Within PET-MAD-S 1.6 (machine-learned potential), rhombohedral BaHfGeCl (R3m) (remark: without LO-TO splitting) is found to have a highest zone-center phonon of 193 cm-1.

Within r²SCAN, wurtzite aluminum antimonide is found to have a volume of 29.6 Å³/atom. Experiment gives AlSb (F-43m) a volume of 28.86 Å³/atom (diffraction).